Benchmark for α-Sr2VO4 (I4/mmm)

Néel temperature. Calculations give 84 K with r²SCAN+U. In the lab it is 8 K (K2NiF4 type, powder, muon spin rotation).

Curie-Weiss temperature. Calculations give -281 K with r²SCAN+U. Experiment gives 47 K (tetragonal, polycrystal, Curie-Weiss fit above 100 K, SQUID magnetometry).

Electronic dielectric constant. Calculations give 4.27 with r²SCAN+U shifted to the HSE06 gap, 5.26 with PBEsol+U and 4.36 with hybrid DFT (HSE06). In the lab it is 5.83 (polycrystal, 280 K, Lorentz fit to infrared reflectivity).

Lattice constant c. Calculations give 12.56 Å with DFT-PBEsol, 12.71 Å with DFT (r2SCAN) and 12.75 Å with DFT-PBE. Measurements give 12.548 Å (powder, 305 K, synchrotron XRD), 12.569 Å (single crystal, single-crystal diffraction), 12.543 Å (powder, 280 K, high-resolution synchrotron XRD) and 12.565 Å (tetragonal K2NiF4-type, ceramic, powder diffraction).

Lattice constant a. Calculations give 3.778 Å with DFT-PBEsol, 3.799 Å with DFT (r2SCAN) and 3.827 Å with DFT-PBE. In the lab it is 3.837 Å (K2NiF4 type, powder, X-ray and neutron diffraction), 3.827 Å (powder, 20 K, high-resolution synchrotron XRD), 3.834 Å (K2NiF4 type, 200 K, neutron powder diffraction) and 3.839 Å (powder, 305 K, synchrotron XRD).